Simulation summary

| formula | space group | case | functional | remark | result | experiment |
|---|---|---|---|---|---|---|
| PdLaSi3(001) surface | No. 107 | sites: 1 | RPA, on RPBE's structures | - | RPA adsorption energy of H -0.36 eV | - |
| Y3Ca | No. 187 | - | r2SCAN | - | average volume per atom 35.3 Å³ per atom | - |
| ZnSmCsTe3 | No. 63 | - | HSE06+D3 | - | average volume per atom 34.5 Å³ per atom | volume 36.31 Å³/atom (153 K, diffraction) |
| Tm2CaSe4(111) surface | No. 10 | - | r2SCAN | - | E_surf 0.45 J/m² | - |
| Bi3La5 | No. 193 | - | r2SCAN+rVV10 | - | bulk modulus 54 GPa | - |
| BiNaRb2Se4(101) surface | No. 121 | slab: large | the study of adsorption in HSE06 (starting from r2SCAN+rVV10's structures) | - | E_ads(H) from HSE06 0.15 eV | - |
| YPd5Se | P4/mmm | - | r2SCAN | - | D_calc 9.58 g/cm3; energy above the convex hull of competing phases 79 meV atom⁻¹; cohesive energy of the solid 4.49 eV atom⁻¹; DOS at E_F 0.53 per eV per atom | - |
| Sc4Y3LaO12 | No. 6 | - | HSE06 with spin-orbit coupling where it matters, over all directions | - | electron band mass 2.18 m_0 | - |
| RbZnAs | P-6m2 | - | an optimally tuned hybrid (PBE-based) | - | SR exact-exchange weight from optimal tuning 28.1 %; Wannier spread Ω of the orbital used for tuning 4.09 Å² | - |
| GaY3O(001) surface | No. 62 | - | r2SCAN+rVV10 | - | E_surf 1.25 J/m² | - |
| zinc blende germanium carbide | No. 216 | - | r2SCAN | - | ΔE_f 0.37 eV atom⁻¹ | - |
| L12 Zn3Nb | - | - | r2SCAN+rVV10 | - | calculated bandgap 0.00 eV | - |
| KGe2N3 | No. 36 | point defect V_{N}^{×}, at the N-rich extreme | r2SCAN | - | formation energy 1.37 eV | - |
| BiTaO4 | Pnna | - | HSE06 | - | calculated lowest direct bandgap 4.49 eV | BiTaO4 (P-1): band gap 2.77 eV (powder, UV-visible diffuse reflectance) |
| Al2GaN3 | No. 36 | point defect V_{N}^{×} | r2SCAN | - | change in net magnetic moment per vacancy 1 μ_B | - |
| Bi31Ca16AsO64 | No. 8 | - | HSE06 | - | calculated band gap with SOC 2.74 eV | - |
| Ga2InPd3(10-11) surface | No. 191 | - | r2SCAN | - | E_surf 1.24 J/m² | - |
| Ag3SbTe2S2 | C2 | (100) surface | HSE06, as a correction to r2SCAN+rVV10 | - | ionisation energy calculated with HSE06 5.52 eV; HSE06 electron affinity 4.55 eV | - |
| Au3K2CsSb2 | No. 166 | point defect Si_{i} | the study of a defect (r2SCAN+rVV10, against HSE06's band edges) | - | defect formation energy E_f (E_F at midgap, most favorable chemical potentials) 1.71 eV; interstitial formation energy at mid-gap (elemental reference) 1.71 eV | - |
| YGeTe3 | No. 12 | - | r2SCAN+rVV10 | - | shear elastic modulus 12 GPa; Young's modulus E 31 GPa | - |
| SrCa(O2)2 | C2/m | - | r2SCAN+rVV10 | - | average volume per atom 13.4 Å³ per atom | - |
| Nb3C(100) surface | No. 59 | - | r2SCAN | on (100), next to Nb | energy barrier for H2O dissociation from the molecularly adsorbed state (r²SCAN) 0.08 eV; r2SCAN final-state (FS) energy of H2O split into neighbouring adsorbates -3.82 eV; r²SCAN transition state energy for dissociative chemisorption of H2O -0.798 eV | - |
| FeCr8Mo7F48 | R-3 | - | r2SCAN | the magnetic order is undecided | magnetic moment per atom 0.03 μB per atom | - |
| Na2ZrNbSi2O8(PO4) | Cc | - | r2SCAN | - | average volume per atom 13.6 Å³ per atom | - |